We ran revPBE on hexagonal Th7Rh3 intermetallic (space group P63mc) and found that its mean atomic volume is 27.9 Å^3/atom. In the lab, it shows a volume of 27.40 Å³/atom (diffraction).
When kesterite-type Cu2ZnGeSe4 is calculated with SCAN, the mean atomic volume is 21.6 Å^3/atom. As measured, Cu2ZnGeSe4 (I-42m) has a volume of 21.73 Å³/atom (diffraction).
We ran vdW-DF-cx on monoclinic KZn4(BO3)3 (space group P2/c) and found that its mean atomic volume is 12.6 Å^3/atom. Experimentally, KZn4(BO3)3 (P2/c) has a volume of 12.70 Å³/atom (diffraction).
We ran r²SCAN on SnGeS3 (space group P21/c) and found that its mean atomic volume is 26.7 Å^3/atom. Experiment gives it a volume of 24.47 Å³/atom (diffraction).
We ran revTPSS on monoclinic CaAlSiN3 (space group Cc) and found that its mean atomic volume is 11.8 Å^3/atom.
We ran GGA-PBEsol on YNi2B2C (space group I4/mmm) and found that its mean atomic volume is 10.6 Å^3/atom.
We ran GGA-PBE on δ-Y2S3 (space group P21/m) and found that its mean atomic volume is 24.0 Å^3/atom. In experiments on Y2S3 (P21/m), the volume is 23.57 Å³/atom (293 K, diffraction).
We ran r2SCAN+rVV10 on avicennite (Tl2O3) and found that its mean atomic volume is 14.7 Å^3/atom. Experimentally, Tl2O3 (Ia-3) has a volume of 14.61 Å³/atom (diffraction).
When Re3B (space group Cmcm) is calculated with revPBE, the mean atomic volume is 12.6 Å^3/atom. Measurements on it find a volume of 12.21 Å³/atom (diffraction).
We ran rev-vdW-DF2 on Cs2HgCl4 (space group Pnma) and found that its mean atomic volume is 35.1 Å^3/atom. In the lab, it shows a volume of 35.38 Å³/atom (diffraction).
When orthorhombic Ag2Nb(S2)(P2S6) (space group Pnma) is calculated with r2SCAN+D4, the mean atomic volume is 21.1 Å^3/atom. Experiment gives it a volume of 20.92 Å³/atom (diffraction).
We ran r²SCAN on InGaO3 II and found that its mean atomic volume is 11.5 Å^3/atom. When it is measured, the volume is 11.42 Å³/atom (diffraction).
When post-perovskite CaPtO3 is calculated with LDA, the mean atomic volume is 10.9 Å^3/atom. Measurements on it find a volume of 11.40 Å³/atom (diffraction).
We ran B3LYP on monoclinic CdSiO3 and found that its mean atomic volume is 13.2 Å^3/atom. As measured, it has a volume of 12.62 Å³/atom (293 K, diffraction).
When L12 YbIn3 is calculated with r2SCAN+D4, the mean atomic volume is 24.1 Å^3/atom. When YbIn3 (Pm-3m) is measured, the volume is 24.51 Å³/atom (diffraction).
When wurtz-stannite Cu2MgSiS4 is calculated with RPBE, the mean atomic volume is 19.7 Å^3/atom. In the lab, it shows a volume of 18.83 Å³/atom (293 K, diffraction).
We ran BLYP on rutile TiO2 (space group P42/mnm) and found that its mean atomic volume is 10.9 Å^3/atom. Experiment gives it a volume of 10.41 Å³/atom (diffraction).
When α-B6O is calculated with HSE, the mean atomic volume is 7.3 Å^3/atom. Experiment gives B6O (R-3m) a volume of 7.34 Å³/atom (diffraction).
We ran r2SCAN+D4 on tetragonal La4InSbS9 (space group P41212) and found that its mean atomic volume is 25.1 Å^3/atom. When it is measured, the volume is 24.90 Å³/atom (293 K, diffraction).
We ran PET-OMat (a learned potential that was trained on PBE), at its own relaxed structure and not DFT's on rhombohedral GaF3 and found that its mean atomic volume is 12.5 Å^3/atom. Measurements on it find a volume of 11.77 Å³/atom (293 K, diffraction).
We ran HSEsol on alamosite (PbSiO3) and found that its mean atomic volume is 14.7 Å^3/atom. When PbSiO3 (P2/c) is measured, the volume is 14.93 Å³/atom (diffraction).
We ran LAK on A15 Mo3Ga (space group Pm-3n) and found that its mean atomic volume is 15.7 Å^3/atom. Experimentally, Mo3Ga (Pm-3n) has a volume of 15.05 Å³/atom (35 K, diffraction).
We ran revPBE+D3 on skutterudite RhAs3 and found that its mean atomic volume is 18.7 Å^3/atom. Experimentally, it has a volume of 18.86 Å³/atom (diffraction).
When Mn2Al3Si3O11(OH)3 (space group P21/m) is calculated with MS2, the mean atomic volume is 9.1 Å^3/atom. Experimentally, it has a volume of 9.33 Å³/atom (diffraction).
We ran r2SCAN0 on cubic Bi12GeO20 (space group I23) and found that its mean atomic volume is 15.8 Å^3/atom. As measured, it has a volume of 15.82 Å³/atom (diffraction).
We ran r²SCAN on tetragonal Cu3SbSe4 (space group I-42m) and found that its mean atomic volume is 22.6 Å^3/atom. In the lab, it shows a volume of 22.59 Å³/atom (diffraction).
We ran GGA-PBEsol on orthorhombic YNiSi3 (yttrium nickel silicide) (space group Cmmm) and found that its mean atomic volume is 15.9 Å^3/atom. As measured, YNiSi3 (Amm2) has a volume of 16.59 Å³/atom (diffraction).
When tetragonal Ba3InS4Cl (space group I4/mcm) is calculated with vdW-DF-cx, the mean atomic volume is 27.2 Å^3/atom. In experiments on it, the volume is 27.93 Å³/atom (296 K, diffraction).
When ilmenite-type NaBiO3 is calculated with BEEF-vdW, the mean atomic volume is 15.2 Å^3/atom. Experimentally, it has a volume of 14.31 Å³/atom (diffraction).
When D022 NbAl3 is calculated with HSE, the mean atomic volume is 15.7 Å^3/atom.
When SrAuSi3 (space group I4mm) is calculated with rev-vdW-DF2, the mean atomic volume is 19.5 Å^3/atom.
We ran LAK on A15 Ti3Ir (space group Pm-3n) and found that its mean atomic volume is 16.2 Å^3/atom. In the lab, it shows a volume of 15.71 Å³/atom (diffraction).